Benchmark for langasite-type Sr3Ga3TaSi2O14

Lattice constant a: calculated: PBE0 8.322 Å; B3LYP 8.413 Å; DFT-HSE06 8.327 Å; HSE06+D3 8.235 Å; PBE+D3 8.331 Å; r2SCAN+D3 8.271 Å; DFT-r2SCAN 8.306 Å; HSEsol 8.241 Å; RPBE 8.514 Å; DFT-PBEsol 8.283 Å; DFT (LDA) 8.181 Å; r2SCAN+rVV10 8.266 Å; DFT-PBE 8.407 Å; r2SCANh 8.289 Å | measured: 8.293 Å (single crystal, single-crystal X-ray diffraction); 8.293 Å (diffraction)
Density: calculated: r2SCAN+rVV10 5.16 g/cm³; DFT-r2SCAN 5.11 g/cm³; DFT-PBEsol 5.147 g/cm³; r2SCANh 5.14 g/cm³; DFT-HSE06 5.08 g/cm³ | measured: 5.12 g/cm³ (langasite type, single crystal, 298 K)
Lattice constant c: calculated: HSEsol 5.038 Å; r2SCAN+D4 5.069 Å; DFT (LDA) 5.015 Å; DFT-PBEsol 5.067 Å; DFT-r2SCAN 5.079 Å; r2SCAN0 5.054 Å; RPBE 5.175 Å; DFT-HSE06 5.079 Å; DFT-PBE 5.125 Å; PBE+D3 5.096 Å; PBE0 5.077 Å; r2SCAN+D3 5.066 Å; B3LYP 5.113 Å; r2SCAN+rVV10 5.066 Å | measured: 5.077 Å (single crystal, single-crystal X-ray diffraction); 5.078 Å (diffraction)